DFT results

## LaRhSn5 (P4/mmm), Rh_La⁰, 28-atom simulation cell, with respect to the elemental phases
optB86b-vdW results
remark: doubtful: it includes the strain energy of another functional's geometry
defect formation energy: 2.59 eV

## ordered Fe2Ga0.5Al2.5 (P4/mmm)
SevenNet-0 (machine-learned potential) results
remark: doubtful: it relaxed to a cell whose proportions differ from the given one's by over 8%
elastic constant C44: 12.91 GPa
Poisson's ratio (Hill average): 0.393
longitudinal speed of sound in a polycrystal: 5.554 km/s
transverse speed of sound in a polycrystal: 2.333 km/s
elastic Debye temperature: 336.8 K

## In2Ga3AlSb6 (P-4m2)
GGA-PBEsol results
bulk modulus: 48 GPa

## LaCu2Zn2 (I4/mmm), Pt_Cu, substituted fraction x = 1/10
r2SCAN+rVV10 results
density of states within about 0.4 eV of the Fermi level: 0.584 states/eV per atom

## MnAsS4 (C2/m), sheet, 1 layer
HSE results
remark: doubtful: it includes the strain energy of another functional's geometry
energy of formation: -0.25 eV per atom

## La2InGe (Amm2)
MACE-MPA-0 (machine-learned potential) results
energy of formation: -0.67 eV per atom

## Pb3S2Se (P4/mmm), v_Se⁰, 24-atom host supercell
HSE results
calculated widest gap near the Fermi level: 0.332 eV
calculated gap between filled and empty levels: 0.332 eV

## Y2MnSeS3 (R-3m)
r²SCAN results
remark: doubtful: it includes the strain energy of another functional's geometry
energy of formation: -1.98 eV per atom

## MgZr2Rh (P4mm), v_Zr⁰ (4-fold site), 32-atom host supercell
GGA-PBEsol results
density of states within about 0.4 eV of the Fermi level: 0.736 states/eV per atom

## CuInSn (R-3m), neutral Cu vacancy, 24-atom cell
r²SCAN results
density of states within about 0.4 eV of the Fermi level: 0.377 states/eV per atom

## B2 ruthenium monoaluminide (Pm-3m), Sb_Al, dopant: Sb, 25%
rev-vdW-DF2 results
density of states within about 0.4 eV of the Fermi level: 0.473 states/eV per atom

## Ti3CuGa3 (C2/m), v_Ti⁰ (next to 3 Cu, 6 Ga and 4 Ti), 42-atom host supercell
r2SCAN+SOC results
density of states within about 0.4 eV of the Fermi level: 0.690 states/eV per atom

## MgY2Sc (P4/mmm), (110)-oriented surface, slab thickness = 12.4 Å
r²SCAN results
calculated band gap: 0.00 eV

## Sn3CdS4 (Pm-3m)
PET-MAD-S 1.6 (machine-learned potential) results
energy of formation: -0.48 eV per atom

## In2HfSiO7 (Cm), (010)-oriented surface, slab thickness = 4.4 Å
mBEEF results
remark: doubtful: it includes the strain energy of another functional's geometry
surface energy: 1.21 J/m²

## GaBNP (P3m1), (11-20)-oriented surface, slab thickness = 7.9 Å
r²SCAN results
surface energy: 1.10 J/m²

## LiAgGa2Se4 (I-4), Te substituting for Se, 1 in 20
r²SCAN results
substitution energy: 0.62 eV

## Cu3Au-type Mn3Ge
r²SCAN results
density of states within about 0.4 eV of the Fermi level: 0.756 states/eV per atom
spin polarisation near the Fermi level: -32.96 %
largest spin moment on one atom: 3.178 μB
expt.: ordered moment = 0.87 μB (powder, for Mn, saturation magnetisation per Mn)

## WReSeS3, two-dimensional structure
r²SCAN results
energy of formation: -0.55 eV per atom

## Nb6PtGe (Pm-3), neutral Pt vacancy, 32-atom cell
optB88-vdW results
density of states within about 0.4 eV of the Fermi level: 1.156 states/eV per atom

## SnSb2Te4 (R-3m), Ag_Sb, substituted fraction x = 1/8
rVV10 results
substitution energy: 0.57 eV

## Li2CuRhO4 (P2/m), Au substituting for Cu, 1 in 4
r²SCAN results
remark: doubtful
density of states within about 0.4 eV of the Fermi level: 0.301 states/eV per atom
net spin moment of the cell: 4.111 μB

## BaNi2P2O8 (R-3), Ge_P, substituted fraction x = 1/8
r²SCAN results
remark: not the ground state
net spin moment of the cell: 15 μB
largest spin moment on one atom: 1.681 μB

## Ag2HgGeS3Se (Cm), In_Hg, substituted fraction x = 1/4
HSE results
calculated widest gap near the Fermi level: 0.828 eV
calculated gap between filled and empty levels: 0.000 eV